[optPBE-vdW] hexagonal Laves phase Ir2Mg, (10-10) face, t_film = 4.5 Å: work function φ = 4.41 eV
[DFT-PBEsol] orthorhombic Zn2K2Rb2SiGe in No. 38: compression modulus = 17 GPa
[HSE12s] orthorhombic BiCaLi in No. 62, (100) face, t_film = 15.4 Å: electron affinity = 2.83 eV
[DFT-PBEsol] RhGa4 in P-421c: DOS within ~0.2 eV of E_F = 0.281 states/eV per atom
[DFT-PBEsol] monoclinic Al2CuSe3I in No. 8, (010) face, t_film = 3.9 Å: surface energy γ = 0.38 J/m^2
[vdW-DF-cx] hexagonal lead monoxide in No. 186: computed minimum direct band gap = 1.907 eV [expt.: PbO (P4/nmm): smallest direct gap 2.84 eV (300 K, optical absorption)]
[DFT-HSE06] cubic PtRhScMg in No. 216 (remark: doubtful): DOS within ~0.4 eV of E_F = 0.313 states/eV per atom
[DFT-r2SCAN] Y3NiAl3Ge2 in P31m, neutral Ge-on-Al antisite, 27-atom cell: DOS within ~0.4 eV of E_F = 0.411 states/eV per atom
[r2SCAN+rVV10] triclinic PtSCl2 in No. 2: Hill-averaged shear modulus G_H = 11.98 GPa, Young's modulus E in the Hill approximation = 30.64 GPa, Poisson's ratio (Voigt–Reuss–Hill average) = 0.279
[DFT-HSE06] rhombohedral Zn3Cd2S3Se2 in No. 160, Al_Cd (next to 4 S), doped with 25% aluminum (remark: doubtful: the run may have ended in a false, metastable or unconverged electronic or spin state): computed maximum gap around the Fermi energy = 0.487 eV
[DFT-r2SCAN] HfZr3S6 in C2/m: minimum interatomic distance = 2.527 angstrom
[DFT-PBEsol] CoIr2, (110)-oriented film, thickness ≈ 9 Å, indexed as {100} in the underlying cubic cell, Rh substituted for the outermost Co: work function φ = 5.49 eV
[DFT-PBEsol] hexagonal barium nickelate in No. 186: cell volume per atom = 13.0 Å^3/atom [expt.: volume 13.20 Å³/atom (diffraction)]
[DFT-PBEsol] TaCo4 in I4/m: total magnetic moment per atom = 0.66 μB per atom
[PET-OMat-S (machine-learned potential)] A15 Nb3Pt in Pm-3n, Be substituting for Pt, 1 in 8: energy of substitution = 2.20 eV
[DFT-r2SCAN] tetragonal ZnPt7Ca2P3 in No. 119, V_Pt× (site 1 of 4), calculated in a cell of 26 atoms: mean radial displacement of the defect's first coordination shell (positive outward) = -0.025 angstrom, maximum host-atom displacement Δr_max = 0.072 angstrom
[PET-OMAD-S (machine-learned potential)] orthorhombic AuRh2Ba5 in No. 69, Rh_i×, 32-atom simulation cell, with respect to the elemental phases: formation energy E_f = 0.86 eV
[DFT-PBEsol] orthorhombic Zr3CP in No. 63, (100) face, t_film = 5.2 Å: surface energy γ = 2.65 J/m^2
[r2SCAN+D3(BJ)-ATM] CsYbS2 in P63/mmc, Br substituting for S, 1 in 16: DOS within ~0.4 eV of E_F = 2.851 states/eV per atom
[PBEsol+DMFT] rhombohedral FeLa2LiO6 in No. 148, Pt_Fe, on 1 of 4 sublattice sites (remark: not the ground state): long-time d-shell moment in the paramagnet (maximum over sites) = 2.840 μ_B, maximum short-time (τ = 0) d-shell moment = 3.108 μ_B
[DFT (LDA)] monoclinic AlGa2N3 in No. 6, In_Al (site 2 of 2), on 1 of 8 sublattice sites (remark: doubtful: it includes the strain energy of another functional's geometry): energy of substitution = 3.52 eV
[DFT-PBEsol] Ba2Sr3Ta4O15 in P3m1: electron effective mass m* = 0.77 m0
[DFT-PBEsol] Dion–Jacobson layered perovskite Nb3Sr2CsO10, V_Sr×, 32-atom simulation cell, with respect to the elemental phases (remark: doubtful): formation energy E_f = 9.28 eV
[MACE-MPA-0 (machine-learned potential)] Pd9GaSn2 in I4mm, neutral Ga-on-Sn antisite (site 2 of 2), 24-atom cell, from the pure elements: formation energy E_f = 0.23 eV